First-principles data

crystal & space group & case & experiment & method & remark & result \\
\hline
AlB2-type TiB₂ & - & - & - & PET-OMAD-S (machine-learned potential) & without LO-TO splitting & highest phonon wavenumber at q = 0 (without LO–TO splitting) 887 cm-1 \\
CrB-type CaSi & Cmcm & - & - & r²SCAN & - & N(E) within ~0.2 eV of EF 0.369 states/eV per atom; isotropically averaged Drude plasma energy 2.697 eV; product of resistivity and electron mean free path, averaged over directions 31.88 10⁻¹⁶ Ω m² \\
rock-salt CaS & Fm-3m & -2% uniaxial strain along [001] & unstrained CaS (Fm-3m): volume = 23.03 Å³/atom (diffraction) & GGA-PBEsol & - & average volume per atom 22 Å³/atom \\
stishovite (SiO₂) & - & - & volume = 7.79 Å³/atom (diffraction) & LDA & - & average volume per atom 8 Å³/atom \\